ordered Sn0.25Ge0.75Se, 2D sheet / PBE+SOC / electron effective mass m*: 0.20 m_e
ordered PdNiGe0.5Si1.5 in #6, +4.5% [010]/[100] shear strain / SevenNet-0 (machine-learned potential) (remark: doubtful: it relaxed to a cell whose proportions differ from the given one's by over 8%) / energy relative to the unstrained structure: 5.250 meV per atom / τ_shear: 2.661 GPa
F7MnRbTi in #63 / DFT-r2SCAN / magnetization M: 0.50 Bohr magnetons per atom
Pb5TiV4O15 in Cmm2 / PBE+U / a: 5.423 Å / cell parameter along the b axis: 27.11 Å / unit-cell parameter c: 4.907 Å
SnSSe in P63mc, on the lattice of ReSSe / DFT-r2SCAN / DOS within ~0.2 eV of E_F: 0.628 states/eV per atom
B2 TiNi in Pm-3m / PW91 / DOS within ~0.2 eV of E_F: 1.415 states/eV per atom
O3PdSe, 2D sheet / DFT-HSE06 / VBM depth below vacuum: 6.53 eV
MoBr3 in P63/mcm, -0.8% biaxial strain in the (10-10) plane / PBE+D3(BJ) / average volume per atom: 27.7 A^3/atom [experiment: unstrained MoBr3 (Pmmn): volume 28.70 Å³/atom (298 K, diffraction)]
cubic AlLaO3 in #221, uniaxial strain ∥ [110]: +3%, transverse dimensions constant / r2SCAN+D3(BJ) / electron effective mass m*: 0.55 m_e
ordered PbHf0.5Ti0.5O3 in #99 / DFT-PBEsol / theoretical band gap E_g: 2.42 eV
CN3V4 in #221, uniaxial strain ∥ [001]: -3.6%, transverse dimensions constant / PET-OMat-S (machine-learned potential) / energy relative to the unstrained structure: 24.72 meV per atom / tension-positive uniaxial stress: -26.45 GPa
ordered Mo0.5W0.5N in #187, P-6m2 atomic arrangement with 8% mixed pairs / WC / theoretical band gap E_g: 0.00 eV
B2CuNaTe4 in #97 / vdW-DF (remark: doubtful) / DOS within ~0.2 eV of E_F: 0.091 states/eV per atom
Ag4BrN in #215 / DFT-PBEsol / crystal density: 6.338 g/cm³ / avg. NN distance r_NN: 2.080 Å / a: 5.163 Å / mean first-shell distance at the Ag site: 2.002 Å
C2Si in #164, biaxially strained by +1% in the (0001) plane / DFT-PBEsol / a: 2.943 Å / unit-cell parameter c: 7.405 Å / crystal density: 3.115 g/cm³ / avg. NN distance r_NN: 1.635 Å / minimum first-shell coordination distance d_min of Si: 1.842 Å / largest Si–ligand distance in the first coordination shell: 1.842 Å
HfO5W in #107 / RPBE / theoretical band gap E_g: 1.68 eV
Zr2Ge2TeO in P4mm / DFT-PBE / average volume per atom: 18.9 A^3/atom
O4PbSn3 in #8 / rev-vdW-DF2 / minimum first-shell coordination distance d_min of Sn: 2.124 Å / largest Sn–ligand distance in the first coordination shell: 2.478 Å
ordered In0.25Al0.75Sb in #25, biaxially strained by -0.75% in the (100) plane / HSE06@PBE / theoretical band gap E_g: 1.36 eV
MoPtSi4Ti2 in #6 / DFT-PBEsol / minimum first-shell coordination distance d_min of Si: 2.429 Å / largest Si–ligand distance in the first coordination shell: 2.836 Å
AlFeLa2O6 in #148, biaxially strained by +1% in the (0001) plane / DFT-PBEsol / largest single-site spin moment (m_max): 0.882 μB
4H-SiC in P63mc, +0.8% uniaxial strain along [1-100] / DFT (LDA) (remark: doubtful: the result may have an error that comes from the set-up or the analysis) / electron effective mass m*: 0.34 m_e [experiment: unstrained SiC (4H, P63mc): electron mass 0.36 m_e (conductivity)]
spinel CdCr2O4 in #227, non-spin-polarized / TASK / theoretical band gap E_g: 0.00 eV
ordered Nb0.75Ta0.25O2 in #21, at a pressure of 8 GPa / DFT-PBEsol / theoretical band gap E_g: 0.00 eV